DFT results

Task: estimate the r2SCAN meta-GGA result for Fe2Co2Ga [R-3m].
Answer: longitudinal sound velocity vl (polycrystalline) 5.936 km s⁻¹, transverse wave speed cT in a polycrystalline solid 3.338 km s⁻¹ and θD^el 487.1 K

Task: estimate the r2SCAN meta-GGA result for GaAl5P4As2 [Cm] (+2% biaxial strain in the (001) plane, other dimensions held).
Answer: mean nearest-neighbor separation 2.410 Å, min. P–1NN distance 2.386 Å and longest center-to-vertex distance in the P coordination polyhedron 2.435 Å

Task: estimate the HSE06+D3 result for C2F3N [Cmc2_1, No. 36] (at 3 GPa).
Answer: atomic volume 12.1 Å3/atom

Q: What does r2SCAN meta-GGA give for MnTiF6 [Fm-3m] (remark: doubtful)?
A: The electron effective mass is 3.53 m_e.

Task: estimate the DFT-LDA result for ZnNbVO6 [Cm] (+2% uniaxial strain along [100]).
Answer: mh* (harmonic average over directions) 2.021 m_e

Q: What does DFT (PBEsol) give for LiBaH3 [Pm-3m]?
A: The formation energy from the elements is -0.57 eV/atom.

Q: What does PET-OMat-S (machine-learned potential) give for ZnSc2GeN4 [I-42m, No. 121] (on the lattice of ZnGa2GeN4)?
A: The elastic stiffness constant C44 is 34.26 GPa and the νH is 0.424.

Task: estimate the PBEsol+DMFT result for Cs4CrSnBr12 [R-3m].
Answer: computed band gap Eg 0.00 eV

Q: What does r2SCAN meta-GGA give for Ta5Ga3 [I4/mcm, No. 140] (+0.8% biaxial strain in the (110) plane)?
A: The length of lattice vector a is 10.23 Å, the cell length c is 5.136 Å, the D_calc is 13.77 g/cc, the mean nearest-neighbor separation is 2.672 Å, the min. Ga–1NN distance is 2.568 Å and the longest center-to-vertex distance in the Ga coordination polyhedron is 2.968 Å.
When unstrained Ta5Ga3 (I4/mcm) is measured, a = 10.22, c = 5.112 Å (single crystal, 293 K, single-crystal X-ray diffraction).

Q: What does HSE06+D3(BJ) give for HfTi2Se6 [C2/m, No. 12] (remark: doubtful)?
A: The computed min. direct gap is 0.448 eV.

Task: estimate the PET-OMat-S (machine-learned potential) result for SrCuNiP2 [F222] (F222 order).
Answer: formation energy from the elements -0.68 eV/atom

Task: estimate the HSE06 hybrid DFT result for rhombohedral perovskite LaGaO3.
Answer: length of lattice vector a 5.532 Å, cell length c 13.32 Å, D_calc 7.242 g/cc, mean nearest-neighbor separation 2.063 Å, min. O–1NN distance 1.978 Å and longest center-to-vertex distance in the O coordination polyhedron 1.978 Å
As measured, it has a = 5.579, c = 13.54 Å (high-temperature, LaAlO3 type, high-temperature phase, hexagonal axes). As measured, LaGaO3 (perovskite, Pnma) has a density of 7.208 g/cm³ (from unit-cell volume).

Task: estimate the HSE06 hybrid DFT result for CdWN2 [P6_3/mmc, No. 194] (on the lattice of ZnWN2).
Answer: elastic stiffness constant C13 335.0 GPa, elastic stiffness constant C33 764.7 GPa, elastic stiffness constant C44 170.7 GPa, νH 0.328, longitudinal sound velocity vl (polycrystalline) 7.198 km s⁻¹ and transverse wave speed cT in a polycrystalline solid 3.640 km s⁻¹

Q: What does r2SCAN meta-GGA give for Ga2Te5 [I4/m, No. 87] (+2% uniaxial strain along [100]) (remark: doubtful)?
A: The electron effective mass is 0.21 m_e.

Q: What does r2SCAN meta-GGA give for Zr6NiGe2 [P-62m, No. 189]?
A: The formation energy from the elements is -0.61 eV/atom.

Task: estimate the r2SCAN meta-GGA result for LiGa6Al [P4/mmm, No. 123] (at 10 GPa).
Answer: atomic volume 14.7 Å3/atom

Task: estimate the r2SCAN meta-GGA result for LaPt [P6_3/mmc, No. 194].
Answer: bulk modulus B0 87 GPa

Task: estimate the PET-MAD-S 1.6 (machine-learned potential) result for ordered PbGe0.5Si0.5 [R3m, No. 160].
Answer: elastic stiffness constant C44 17.51 GPa, νH 0.351, longitudinal sound velocity vl (polycrystalline) 3.054 km s⁻¹, transverse wave speed cT in a polycrystalline solid 1.462 km s⁻¹ and θD^el 155.8 K

Task: estimate the DFT (PBEsol) result for a nanosheet of Sb2Se3 (remark: doubtful: it relaxed to a cell whose proportions differ from the given one's by over 8%).
Answer: EA 4.45 eV

Q: What does DFT (PBEsol) give for Zr4Fe7Ge6 [Im-3m, No. 229] (remark: doubtful)?
A: The magnetic moment is 0.28 μ_B/atom.

Task: estimate the DFT (PBEsol) result for Ti4VSn3 [I4/mmm, No. 139].
Answer: average DOS within approximately ±0.2 eV of the Fermi level 0.782 states/eV per atom, DOS spin polarization near EF 2.92 %, arithmetic mean of the Voigt and Reuss shear moduli 40.71 GPa, E_Hill 109.7 GPa, elastic stiffness constant C11 146.4 GPa and elastic stiffness constant C12 128.1 GPa

Task: estimate the HSE06 hybrid DFT result for PuRh2Si2 [I4/mmm, No. 139] (+1% biaxial strain in the (100) plane) (remark: not the ground state).
Answer: computed band gap Eg 0.00 eV

Q: What does DFT-LDA give for ordered CaSrSi0.5Ge0.5 [P-4m2, No. 115] (at 4.5 GPa)?
A: The atomic volume is 28.7 Å3/atom.

Q: What does r2SCAN meta-GGA give for TiFePtNi [P4mm]?
A: The computed band gap Eg is 0.00 eV.

Task: estimate the r2SCAN meta-GGA result for rhombohedral Bi2Te3 [R-3m] (+2.4% uniaxial strain along [0001]).
Answer: electron effective mass 0.13 m_e
Experimentally, unstrained Bi2Te3 (tetradymite, R-3m) has an electron mass of 0.58 m_e (density-of-states).

Q: What does DFT (PBEsol) give for Cu3Ag2In [C2, No. 5]?
A: The average nearest-neighbor distance at the 12-coordinate Cu site is 2.771 Å.

Q: What does r2SCAN meta-GGA give for β′-TaRu (+1.5% uniaxial strain along [001], other dimensions held)?
A: The mean nearest-neighbor separation is 2.760 Å, the min. Ta–1NN distance is 2.760 Å and the longest center-to-vertex distance in the Ta coordination polyhedron is 3.448 Å.

Q: What does HSE06 hybrid DFT give for Ba2La2O5 [P2_1/c, No. 14]?
A: The computed min. direct gap is 5.358 eV.

Task: estimate the DFT (PBEsol) result for LaPdIn [P-6m2, No. 187].
Answer: atomic volume 24.0 Å3/atom

Q: What does r2SCAN meta-GGA give for Hg5Cu3 [P4/mmm, No. 123]?
A: The atomic volume is 18.1 Å3/atom.

Q: What does rev-vdW-DF2 give for ScGe2SbTe5 [P3m1]?
A: The atomic volume is 29.2 Å3/atom.

Task: estimate the r²SCAN+rVV10 result for MoSn2S4Se2 [C2/m] (+2% biaxial strain in the (001) plane, other dimensions held).
Answer: magnetic moment 0.22 μ_B/atom